How well do first-principles methods describe CsCl-type ScAu?

Volume
- calculated, DFT-LDA: 18.27 Å³/atom
- calculated, hybrid DFT (HSE06): 19.49 Å³/atom
- calculated, B3LYP: 20.19 Å³/atom
- calculated, r²SCAN0: 19.3 Å³/atom
- calculated, PET-OMAD-S (machine-learned potential): 18.86 Å³/atom
- calculated, r²SCAN+D4: 19.18 Å³/atom
- calculated, HSEsol: 18.98 Å³/atom
- calculated, rVV10: 20.01 Å³/atom
- calculated, PBE0: 19.52 Å³/atom
- calculated, DFT (PBEsol): 18.89 Å³/atom
- calculated, optB86b-vdW: 19.19 Å³/atom
- calculated, DFT (r2SCAN): 19.38 Å³/atom
- calculated, DFT (PBE): 19.75 Å³/atom
- calculated, r²SCAN+D3: 19.02 Å³/atom
- expt.: 19.14 Å³/atom (diffraction)